Compound	Symmetry	Case	Method	Result	observed
KF	Fm-3m	-	DFT-PBEsol	unit-cell parameter a 5.310 Å; ρ 2.578 g/cc; average nearest-neighbor distance 2.655 Å; average nearest-neighbor distance around F (CN = 6) 2.655 Å	a = 5.34 Å (rock-salt, powder X-ray diffraction), density = 2.48 g/cm³ (NaCl type, 293 K)
cubic zinc telluride	-	-0.8% isotropic strain within the (001) plane	DFT-r2SCAN	average volume per atom 28.4 Å³/atom	unstrained ZnTe (F-43m): volume = 28.08 Å³/atom (diffraction)
WMoN	R3m, No. 160	-	DFT-r2SCAN	D(E) averaged from about 0.2 eV below to about 0.2 eV above EF 0.524 states/eV per atom; average Fermi velocity 3.998 10⁵ m/s; ħω_p (directional average) 4.544 eV; Drude ħω_p (ab-plane component) 4.874 eV; unscreened plasma frequency along c 3.797 eV; direction-averaged ρλ 11.11 10⁻¹⁶ Ω m²	-
NiAg	I41/amd, No. 141	-	PET-OMat-S (machine-learned potential)	enthalpy of formation 0.27 eV atom⁻¹	-